{"compound": "Pd6Ge2Si", "space_group": "P-62m", "system": "+3.6% biaxial strain in the (0001) plane, other dimensions held", "method": "LDA", "average DOS within approximately ±0.2 eV of the Fermi level [states/eV per atom]": 0.279}
{"compound": "ordered Sn0.5Ge0.25Si0.25", "space_group": "R3m, no. 160", "method": "PBEsol", "average DOS within approximately ±0.2 eV of the Fermi level [states/eV per atom]": 0.194}
{"compound": "W4BTe", "space_group": "I-4m2, no. 119", "method": "PBE", "average DOS within approximately ±0.2 eV of the Fermi level [states/eV per atom]": 1.066}
{"compound": "hexagonal Ni2Si", "method": "r²SCAN", "average DOS within approximately ±0.2 eV of the Fermi level [states/eV per atom]": 0.527}
{"compound": "BaSrNb2O6", "space_group": "P4/mmm", "system": "+6.75% shear strain between [110] and [001]", "method": "r²SCAN", "average DOS within approximately ±0.2 eV of the Fermi level [states/eV per atom]": 0.257, "E_strain [meV/atom]": 14.96, "shearing stress [GPa]": 5.256}
{"compound": "Ge3C", "space_group": "P2/m, no. 10", "system": "under biaxial strain of +2.4% in the (001) plane", "method": "LDA", "average DOS within approximately ±0.2 eV of the Fermi level [states/eV per atom]": 0.151}
{"compound": "PbSnBi2", "space_group": "P3m1, no. 156", "method": "PBE", "average DOS within approximately ±0.2 eV of the Fermi level [states/eV per atom]": 0.293}
{"compound": "CsCl-type NiGa", "system": "lattice parameters set to NiAl values", "method": "r²SCAN", "average DOS within approximately ±0.2 eV of the Fermi level [states/eV per atom]": 0.403, "average Fermi velocity [10⁵ m/s]": 7.749, "Hill shear modulus [GPa]": 53.63, "Young's modulus E in the Hill approximation [GPa]": 147.1, "c12 [GPa]": 176.7, "largest atomic spin magnetic moment [μB]": 0.000}
{"compound": "TiTaRu2", "space_group": "Pmma", "method": "LDA", "average DOS within approximately ±0.2 eV of the Fermi level [states/eV per atom]": 0.698}
{"compound": "Hf2SeTe3", "space_group": "Pm", "method": "PBEsol", "remark": "doubtful", "average DOS within approximately ±0.2 eV of the Fermi level [states/eV per atom]": 0.226}
{"compound": "Li4BaMgSi2", "space_group": "Pmm2, no. 25", "system": "under biaxial strain of -2.4% in the (100) plane", "method": "LDA", "remark": "doubtful: the average over energy may be far from the value at the Fermi level itself, and can even change the other way", "average DOS within approximately ±0.2 eV of the Fermi level [states/eV per atom]": 0.173}
{"compound": "rock salt TaC", "space_group": "Fm-3m, no. 225", "method": "PBEsol", "average DOS within approximately ±0.2 eV of the Fermi level [states/eV per atom]": 0.313, "average Fermi velocity [10⁵ m/s]": 9.623}
{"compound": "ordered Hf0.25Ti0.75Si", "space_group": "Pmmm, no. 47", "method": "r²SCAN", "average DOS within approximately ±0.2 eV of the Fermi level [states/eV per atom]": 0.501}
{"compound": "CrGe2S3", "space_group": "Immm, no. 71", "system": "uniaxial [001] strain of -2.4%", "method": "PBEsol", "average DOS within approximately ±0.2 eV of the Fermi level [states/eV per atom]": 0.261, "spin polarisation in the vicinity of the Fermi level [%]": 99.40, "largest atomic spin magnetic moment [μB]": 3.505, "E_strain [meV/atom]": 2.777, "stress along the uniaxial loading direction (positive for tension) [GPa]": -1.993}
{"compound": "NbRuCoAl", "space_group": "P4mm, no. 99", "system": "+2% uniaxial deformation along [001], cell otherwise fixed", "method": "PBEsol", "average DOS within approximately ±0.2 eV of the Fermi level [states/eV per atom]": 0.784, "average Fermi velocity [10⁵ m/s]": 2.726, "E_strain [meV/atom]": 5.728, "stress along the uniaxial loading direction (positive for tension) [GPa]": 6.836}
{"compound": "ordered FeSe0.5Te0.5", "space_group": "P-6m2, no. 187", "system": "uniaxial [1-100] strain of -1.5%", "method": "PBEsol", "average DOS within approximately ±0.2 eV of the Fermi level [states/eV per atom]": 0.983, "spin polarisation in the vicinity of the Fermi level [%]": -19.71, "largest atomic spin magnetic moment [μB]": 1.627, "E_strain [meV/atom]": 1.331, "stress along the uniaxial loading direction (positive for tension) [GPa]": -1.696}
{"compound": "NiZn", "space_group": "R-3m, no. 166", "method": "PBE", "average DOS within approximately ±0.2 eV of the Fermi level [states/eV per atom]": 0.758, "average Fermi velocity [10⁵ m/s]": 4.208, "total energy with respect to the P4/mmm structure [meV/atom]": 113.4}
{"compound": "WAg", "space_group": "Cmmm, no. 65", "method": "LDA", "average DOS within approximately ±0.2 eV of the Fermi level [states/eV per atom]": 0.617, "average Fermi velocity [10⁵ m/s]": 5.992}
{"compound": "Sr3Cd", "space_group": "Fm-3m, no. 225", "method": "PW91", "average DOS within approximately ±0.2 eV of the Fermi level [states/eV per atom]": 0.834, "average Fermi velocity [10⁵ m/s]": 3.071}
{"compound": "Al3NPSb", "space_group": "Cm, no. 8", "method": "PBEsol+D3", "average DOS within approximately ±0.2 eV of the Fermi level [states/eV per atom]": 0.157}
{"compound": "Ti2GaSeS2", "space_group": "C2, no. 5", "system": "uniaxial [010] strain of +2.4%", "method": "PBEsol", "average DOS within approximately ±0.2 eV of the Fermi level [states/eV per atom]": 0.662, "E_strain [meV/atom]": 2.541, "stress along the uniaxial loading direction (positive for tension) [GPa]": 2.128}
{"compound": "WReO6", "space_group": "P4/mmm, no. 123", "system": "lattice parameters set to WMoO6 values", "method": "SCAN", "average DOS within approximately ±0.2 eV of the Fermi level [states/eV per atom]": 0.164}
{"compound": "CuO", "space_group": "P42/mmc", "method": "WC", "average DOS within approximately ±0.2 eV of the Fermi level [states/eV per atom]": 0.543, "average Fermi velocity [10⁵ m/s]": 3.070}
{"compound": "W3MoC4", "space_group": "Imm2", "system": "+1.5% uniaxial strain along [100], other dimensions held", "method": "PBEsol", "average DOS within approximately ±0.2 eV of the Fermi level [states/eV per atom]": 0.168, "E_strain [meV/atom]": 4.393, "stress along the uniaxial loading direction (positive for tension) [GPa]": 10.21}
{"compound": "TiMoCo4", "space_group": "F-43m, no. 216", "system": "uniaxial [111] strain of +1.5%", "method": "LDA", "average DOS within approximately ±0.2 eV of the Fermi level [states/eV per atom]": 1.756}
{"compound": "RuCoSi2", "space_group": "P4/mmm, no. 123", "method": "PW91", "average DOS within approximately ±0.2 eV of the Fermi level [states/eV per atom]": 0.488}
{"compound": "hcp Y", "system": "P = 3 GPa", "method": "revPBE", "average DOS within approximately ±0.2 eV of the Fermi level [states/eV per atom]": 1.882}
{"compound": "ZrTi2PtSi4", "space_group": "Pm, no. 6", "system": "under biaxial strain of -1.5% in the (001) plane", "method": "rSCAN", "average DOS within approximately ±0.2 eV of the Fermi level [states/eV per atom]": 0.485}
{"compound": "1T-NiTe2", "system": "uniaxial [0001] strain of -2%", "method": "PBE", "average DOS within approximately ±0.2 eV of the Fermi level [states/eV per atom]": 0.514, "average Fermi velocity [10⁵ m/s]": 6.041}
{"compound": "B20 MnSi", "system": "under biaxial strain of +3% in the (111) plane", "method": "rSCAN", "average DOS within approximately ±0.2 eV of the Fermi level [states/eV per atom]": 0.313, "spin polarisation in the vicinity of the Fermi level [%]": -47.61, "largest atomic spin magnetic moment [μB]": 2.366, "expt.": "unstrained MnSi (cubic B20, P213): ordered moment = 0.4 μB (for Mn, 0 K)"}
{"compound": "TiMo", "space_group": "Cmmm, no. 65", "system": "under biaxial strain of +1% in the (001) plane, other dimensions fixed", "method": "SCAN", "average DOS within approximately ±0.2 eV of the Fermi level [states/eV per atom]": 1.148, "average Fermi velocity [10⁵ m/s]": 4.487}
{"compound": "HfRuSi", "space_group": "F-43m, no. 216", "method": "r²SCAN", "average DOS within approximately ±0.2 eV of the Fermi level [states/eV per atom]": 1.185, "average Fermi velocity [10⁵ m/s]": 3.326}